Compound; Space group; System; lab value; Method; Remark; Result
wurtzite GaP; P63mc; -; -; a search for surface states (r2SCAN); may differ on a face or cut of like energy; "calculated extent of unoccupied surface states into the band gap 0.13 eV; calculated intrusion of filled surface bands into the bulk gap 0.00 eV; calculated part of the energy gap E_g taken up by surface states 0.13 eV"
FeGa; #123; -; -; r2SCAN meta-GGA; -; "calculated density 8.10 g/cm3; ΔE vs. competing phases 17 meV/atom; cohesive energy of the solid 3.85 eV/atom; total density of states (TDOS) at E_F 0.21 per eV per atom"
Ba2SrTeO6; #148; -; -; a hybrid's calculation of manganese's light (HSE06 ΔSCF on r2SCAN+U's structure, scaled to measurement); -; Mn²⁺ emission energy 2.387 eV
CuAlSnS4; #74; -; CuAlSnS4 (α, cubic): density 4.08 g/cm³ (direct density measurement); r2SCAN+rVV10; -; "calculated density 4.27 g/cm3; ΔE vs. competing phases -15 meV/atom; cohesive energy of the solid 4.16 eV/atom"
Cd3Te2S; #9; (010) slab; -; r2SCAN+rVV10; -; "semi-local DFT electron affinity (EA) 4.54 eV; IE (semilocal DFT) 5.65 eV"
CaCuZnGe2; #119; -; -; r2SCAN meta-GGA; -; "calculated density 5.79 g/cm3; ΔE vs. competing phases -14 meV/atom; cohesive energy of the solid 3.46 eV/atom; total density of states (TDOS) at E_F 0.19 per eV per atom"
Hf4Zr6Ga3Sb3; #189; -; -; r2SCAN meta-GGA; -; "surface energy of the most stable facet and termination 0.95 J/m²; work function Φ for the most stable facet and termination 3.98 eV"
Sr3Ga3Ge2SbO14; #150; -; -; r2SCAN meta-GGA; -; bulk modulus B 107 GPa
Cs2CaH4; I4/mmm; -; -; HSE06 hybrid DFT; -; "calculated lowest direct bandgap 4.08 eV; calculated E_g (with SOC) 4.05 eV"
TbNb2Al4; #139; (110) slab; -; RPBE; -; DFT-RPBE adsorption energy E_ads of O -2.111 eV
BaTm2O4; Pnma; -; -; the study of doping limits (r2SCAN, against HSE06's band edges); -; "n-type doping limit below the CBM 0.10 eV; p-type dopability limit above the valence band edge 0.54 eV"
NaBiF6; #148; start: HSE06; -; G0W0 from HSE06 (with r2SCAN's spin-orbit coupling added); -; "lowest direct HSE06+G0W0 bandgap with SOC 8.24 eV; minimum direct gap minus fundamental gap (G0W0 on HSE06, with spin-orbit coupling) 0.04 eV"
BaLa2O4; #227; -; -; r2SCAN+rVV10, averaged at 300 K; -; direction-averaged hole mass 1.71 mₑ
MgB; #63; -; -; r2SCAN meta-GGA; -; bulk modulus B 90 GPa
Zr3Ru4In; #166; (11-20) slab; -; PET-MAD, on structures that it relaxed and DFT didn't; on (11−20), next to Ru and Zr; machine-learned force field (MLFF) energy of side-by-side H2O dissociation products at MLFF-optimized geometries -2.05 eV
Ag4Ta7SbF48; #1; (001) slab; -; r2SCAN+D4; -; surface energy γ 0.2 J/m²
CsYGeS4; #4; -; -; r2SCAN meta-GGA; -; calculated electronic band gap 2.9 eV
InGeTe; R-3m; (0001) surface; -; r2SCAN meta-GGA; -; E_vac − E_VBM 5.3 eV
Ba12CaAu7; R-3; (10-10) surface; -; r2SCAN meta-GGA; -; surface energy γ 0.4 J/m²
huntite-type YGa3(BO3)4; -; (01-12) slab; -; r2SCAN meta-GGA; -; surface energy γ 1.5 J/m²
gamma-MoC; #187; (10-10) slab; -; the study of adsorption in BEEF-vdW (on RPBE's structures); -; "Bayesian error estimate σ for the adsorption energy of oxygen (BEEF-vdW) 0.18 eV; Bayesian error estimate σ for the adsorption energy of nitrogen (BEEF-vdW) 0.24 eV; σ_BEEF-vdW(ΔE_ads(N) − ΔE_ads(O)) 0.34 eV"
monoclinic NbTe2; -; -; -; r2SCAN+rVV10; -; E_exfol 28.78 meV Å⁻²
Zr3Ge2; P4/mbm; -; -; DFT (PBEsol); -; enthalpy of formation -0.9 eV/atom
Cu2MgSiSe4; I-4; (101) surface; -; r2SCAN+rVV10; -; surface energy γ 0.6 J/m²
LaNi2P2; I4/mmm; (101) surface, no spin; -; r2SCAN meta-GGA; -; surface energy γ 1.1 J/m²
AcCuGa6; #123; -; -; r2SCAN meta-GGA; -; "calculated density 7.66 g/cm3; ΔE vs. competing phases -14 meV/atom; cohesive energy of the solid 3.47 eV/atom; total density of states (TDOS) at E_F 0.20 per eV per atom"
MgBeTe2; #122; -; -; derived from HSE06, and from the study of doping limits (r2SCAN+rVV10, against HSE06's band edges); -; energy difference between the n-type and p-type doping limits 2.58 eV
metanatrolite (Na2Al2Si3O10); #5; -; -; r2SCAN meta-GGA; -; "calculated density 2.69 g/cm3; ΔE vs. competing phases 45 meV/atom; cohesive energy of the solid 5.99 eV/atom"
chalcopyrite MgSnP2; -; -; -; r2SCAN+rVV10; -; "elongation of the equilibrium crystal habit 1.01; ECS flatness 1; percentage of total facet area from the dominant form in the equilibrium morphology 37 %; area-averaged γ of the equilibrium crystal shape (ECS) 0.95 J/m²; formation energy at a particle size of 5 nm -0.221 eV/atom; ECS sphericity 0.957"
CsAuTe2Se; #15; -; -; G0W0 with spin-orbit coupling; -; calculated electronic band gap 1.4 eV
ordered CuInTe0.5S1.5; #5; -; -; r2SCAN+rVV10; -; cell volume per atom 23 A^3/atom
CuAu5Si; #123; -; -; r2SCAN meta-GGA; -; "calculated density 15.11 g/cm3; ΔE vs. competing phases 31 meV/atom; total density of states (TDOS) at E_F 0.30 per eV per atom"